Simulation summary

Crystal, Space group, observed, Theory, Remark, Formation energy per atom [eV per atom]
rhombohedral Ca2 Cd1 O6 Se1, R-3, -, DFT (r2SCAN), -, -1.91
orthorhombic Ga2 Ru1, Fddd, "formation enthalpy -123 kJ/mol (powder, high-temperature direct synthesis calorimetry)", hybrid DFT (HSE06), doubtful: it includes the strain energy of another functional's geometry, -0.56